First-principles data

Crystal & Symmetry & Case & Method & Result & experiment \\
\hline
2H-WSe2 & P63/mmc & - & optB86b-vdW & average volume per atom 20.6 Å³/atom & volume 20.15 Å³/atom (diffraction) \\
Sc5Sn3 & P63/mcm & - & PW91 & average volume per atom 23.7 Å³/atom & volume 22.85 Å³/atom (diffraction) \\
indium monotelluride & #194 & - & PBE+D3 & electronic density of states near the Fermi level (within about 0.2 eV) 0.345 states/eV per atom; Voigt–Reuss–Hill shear modulus 23.81 GPa; polycrystalline Young's modulus (Hill) 60.39 GPa; Poisson's ratio (Hill) 0.268; longitudinal wave speed c$_{L}$ in a polycrystal 3.384 km/s; transverse sound velocity v$_{t}$ of the polycrystalline aggregate 1.905 km/s & - \\
Co8Pt4Ge5 & I4/m & - & PBE & largest local magnetic moment (spin contribution) 0.700 μB & - \\
TiGeCSi & P3m1 & - & vdW-DF-cx & electronic density of states near the Fermi level (within about 0.2 eV) 0.131 states/eV per atom & - \\
HfSi$_{3}$C$_{2}$Ge$_{2}$ & #156 & pressure: 15 GPa & PBEsol & electronic density of states near the Fermi level (within about 0.2 eV) 0.260 states/eV per atom & - \\
Zr$_{3}$SnO$_{8}$ (zirconium tin oxide) & #148 & - & PBEsol & directional harmonic mean hole mass ⟨1/m$_{h}$*⟩⁻¹ 3.096 m₀ & - \\
Li$_{5}$AuCl$_{6}$ (lithium gold chloride) & #12 & - & LDA & calculated minimum direct band gap 3.001 eV & - \\
BiAlO3 & R3m & at 2.5 GPa & PBEsol & average volume per atom 10.9 Å³/atom & - \\
TaSbO$_{5}$ & #63 & - & revPBE & formation energy per atom -1.91 eV atom⁻¹ & - \\
19H-SiC & P3m1 & +1.5% biaxial strain in the (11-20) plane & GFN1-xTB (tight binding) & effective mass of electrons 0.63 m₀ & unstrained SiC (alpha, wurtzite, P63mc): electron mass 0.6 m_e (300 K) \\
WTi$_{3}$Se$_{5}$TeS$_{2}$ & #156 & +4.5% shear deformation between [1$\bar{1}$00] and [0001] & LDA & electronic density of states near the Fermi level (within about 0.4 eV) 0.450 states/eV per atom & - \\
TiCo & Pm-3m & -1.5% biaxial strain in the (001) plane & LDA & electronic density of states near the Fermi level (within about 0.2 eV) 1.357 states/eV per atom; Fermi velocity averaged over the Fermi surface 3.097 10⁵ m/s; largest local magnetic moment (spin contribution) 0.000 μB & - \\
ZrRuC (zirconium ruthenium carbide) & #189 & (11$\bar{2}$0) plane strained biaxially by -2.4% & BLYP & average volume per atom 13.1 Å³/atom & - \\
rock-salt SnSe & Fm-3m & - & PBEsol & average volume per atom 26.3 Å³/atom & volume 27.27 Å³/atom (diffraction) \\
ordered InGa$_{0.5}$Al$_{0.5}$O$_{3}$ & #146 & pressure: 2 GPa & SevenNet-0+D3(BJ) (machine-learned potential) & average volume per atom 10.9 Å³/atom & - \\